Calculated properties

Calculations on GeNb (space group F-43m) with DFT-PBEsol yield a calculated band gap of 0.00 eV.

Calculations on Sc3Al2N5 (space group R-3m) (+2.4% biaxial strain in the (0001) plane, other dimensions held) with DFT-PBEsol yield a calculated band gap of 0.44 eV.

With DFT-PBEsol, we obtain for anatase-type ZrO2 (space group I41/amd) a calculated band gap of 3.89 eV. As measured, ZrO2 (phase not stated) has a band gap of 5.8 eV (gate oxide).

Calculations on C2TaZr (space group P-3m1) with PW91 yield a calculated band gap of 0.00 eV.

Calculations on CdTe (applied [110]–[001] shear of +4.5%) with GW (G₀W₀@PBE) yield a calculated band gap of 1.31 eV. When unstrained CdTe (F-43m) is measured, the band gap is 1.56 eV (0 K).

Calculations on PtSnTe4 (space group P2/m) ([010] axis strained uniaxially by -2.4%) with DFT-PBE yield a calculated band gap of 0.00 eV.

With DFT-PBE, we obtain for half-Heusler PtSbY (+2% (001) biaxial strain, out-of-plane dimension fixed) a calculated band gap of 0.00 eV. When unstrained PtSbY (F-43m) is measured, the band gap is 0.16 eV (high-temperature resistivity).

With HSE06+D3(BJ), we obtain for ordered Al0.25In0.75P0.25As0.75 (space group Pm) a calculated band gap of 0.99 eV.

With r²SCAN+SOC, we obtain for ordered Ga0.6Al0.4P0.8As0.2 (space group R3m) a calculated band gap of 1.56 eV.

Calculations on AlGa5N6 (space group P3m1) with DFT-HSE06 yield a calculated band gap of 3.48 eV.

With HSE06@PBE, we obtain for M'-O4TaY (space group P2/c) ((100) in-plane biaxial strain of -3%) a calculated band gap of 5.84 eV. Measurements on O4TaY (P2/c) find an optical gap of 5.1 eV (at an unstated temperature, from absorption and luminescence, on a powder).

With DFT-HSE06, we obtain for HfO5W (space group I4mm) a calculated band gap of 2.96 eV.